Calculated properties

compound	space group	case	expt.	functional	remark	result
ordered Ta2.5Nb2.5Ge3	Cm	-	-	PET-OMat-S (machine-learned potential)	without LO-TO splitting	highest Γ-point phonon frequency 315 cm⁻¹
9R-BaGeO3	-	-	-	PBE	-	volume 13.8 Å³/atom
CuAu-type Ga0.5In0.5P	-	-	Ga0.5In0.5P (alloy, F-43m): band gap = 1.9 eV (295 K)	HSE03	-	calculated direct gap Eg,dir 1.664 eV
VWSi4	F222	-	-	SCAN	doubtful: it includes the strain energy of another functional's geometry	E_form -0.28 eV per atom
CoNiCu2	Pmm2	-	-	MACE-MPA-0 (machine-learned potential)	-	lowest optical phonon frequency at Γ (imaginary shown as negative) 66.76 cm⁻¹
ordered Cd0.2Hg0.4Zn0.4S	Imm2	-	-	PBE+D3	doubtful: it includes the strain energy of another functional's geometry	E_form -0.58 eV per atom
Pt2CuAl6	I4/mmm	-0.75% biaxial strain in the (001) plane	-	PBE	-	cell length a 4.129 Å; unit-cell edge length c 17.93 Å; volumetric mass density 6.690 g/cm³; mean NN distance 2.537 Å; shortest bond length from Cu to its first coordination sphere 2.514 Å; longest Cu–X distance (X = first-shell neighbor) 2.514 Å
Cd2PI	P3m1	-	-	rev-vdW-DF2	-	lowest optical phonon frequency at Γ (imaginary shown as negative) 31.60 cm⁻¹